When SnSi3Ge4 [P-43m] is calculated with hybrid DFT (HSE06), the calculated band gap is 0.77 eV.
We ran HSE06@PBE on tritin tetranitride (Sn₃N₄) [I4̄3d, no. 220] and found that its calculated band gap is 1.04 eV. In experiments on Sn3N4 (γ, spinel, Fd-3m), the band gap is 1.55 eV.
When chalcopyrite silver aluminium diselenide (110) (10.7 Å thick layer) is calculated with DFT-PBE, the calculated band gap is 1.63 eV. In the lab, bulk AgAlSe2 (I-42d) shows a band gap of 2.5 eV.
We ran HSEsol on ordered In₀.₅Ga₀.₅S (100) [Pmn2₁, no. 31] (7.6 Å thick layer) and found that its calculated band gap is 1.76 eV.
When the (100) surface of TaPO5 [P4/nmm] (6.5 Å film) is calculated with DFT-PBEsol, the calculated band gap is 2.92 eV.
We ran HSE06@PBE on a (010) slab of ZrSiN₂F₂ (thickness ≈ 7 Å, indices referred to the ordered cell, Cl substituted for the outermost F) and found that its calculated band gap is 4.26 eV.
We ran PBE0@PBE on ordered AlP₀.₅As₀.₅ (112̄0) [R3m, no. 160] (7.9 Å thick layer) and found that its calculated band gap is 2.54 eV.
We ran optB88-vdW on a 2D form of MoSSe [P3̄m1, no. 164] (5-layer) and found that its calculated band gap is 0.66 eV. In experiments on MoSSe (Janus 1H monolayer, P3m1), the optical gap is 1.75 eV (monolayer, 77 K, photoluminescence).
We ran PBE+D3(BJ) on Mg₄SO₃ [Pm3̄m, no. 221] and found that its calculated band gap is 3.87 eV.
When NaLiC2 [Imm2] is calculated with DFT (LDA), the calculated band gap is 3.33 eV.
When w-BN [P63mc] is calculated with DFT-PBEsol, the calculated band gap is 4.95 eV. Measurements on BN (hexagonal, P63/mmc) find a band gap of 6.4 eV (approximate).
When Na₄TlCl₄Br [R3̄m, no. 166] is calculated with DFT-PBE, the calculated band gap is 3.47 eV.